First-principles data

compound & symmetry & system & theory & remark & theoretical maximum bandgap in the neighbourhood of the Fermi energy [eV] & theoretical E$_{LUMO}$ − E$_{HOMO}$ [eV] & experiment \\
\hline
wurtzite-stannite MgCu$_2$SiSe$_4$ & - & Se-site O (O$_{Se}$) (site 3 of 3), 1 out of 16 & HSEsol & - & 1.932 & 1.932 & - \\
CaYAuSeTe$_2$ & Cmcm & Au-site Hg (Hg$_{Au}$), 1 out of 6 & DFT-HSE06 & - & 0.975 & 0.000 & - \\
Al1 La3 Mn1 S7 & P63 & - & DFT-r2SCAN & not the ground state & 1.440 & 1.440 & - \\
Cs2SnCl2At2 & I4/mmm & F substituting for Cl, 1 in 10 & DFT-PBEsol & - & 1.412 & 1.412 & - \\
Ba$_2$Hf$_3$O$_8$ & C2/m & O-site S (S$_{O}$) (site 1 of 3), 1 out of 16 & DFT-HSE06 & - & 5.201 & 5.201 & - \\
half-Heusler ThRhSb & - & - & DFT-HSE06 & - & 1.189 & 1.189 & - \\
geikielite (magnesium metatitanate) & R-3 & Mg-site Ag (Ag$_{Mg}$), 1 out of 8 & DFT-PBEsol & - & 2.313 & 0.000 & undoped MgTiO3 (geikielite, R-3): band gap = 3.7 eV \\
HgZn$_3$SSe$_3$ & P1 & neutral Se self-interstitial (Se$_{i}$), calculated in a cell of 32 atoms & TPSSh & - & 1.276 & 1.276 & - \\
LaAgSeTe & P21/c & - & DD-PBE0 & - & 1.136 & 1.136 & - \\
Hg$_4$Zn$_3$Te$_7$ & Cm & - & HISS & - & 0.785 & 0.785 & - \\
Sc5In2GaN8 & Cm & neutral In-on-Sc antisite (site 3 of 5), 32-atom cell & PBE0 & - & 3.316 & 3.316 & - \\
In5Al2Sb7 & P1 & Pb substituting for In (site 1 of 3), 1 in 10 & DFT-HSE06 & - & 0.237 & 0.000 & - \\
CsRbHgTe & F-43m & - & LAK & - & 2.241 & 2.241 & - \\
TaP (tantalum phosphide) & I4$_1$md & - & B3PW91 & doubtful & 0.266 & 0.266 & band gap = 0 eV (metallic, no gap) \\
Cu$_2$InGaSe$_2$Te$_2$ & C2 & Te-site As (As$_{Te}$), As doping level: 25% & r²SCAN+rVV10 & - & 0.290 & 0.000 & - \\
tetragonal zircon bismuth orthovanadate & I4$_1$/amd & - & DFT-HSE06 & - & 3.759 & 3.759 & - \\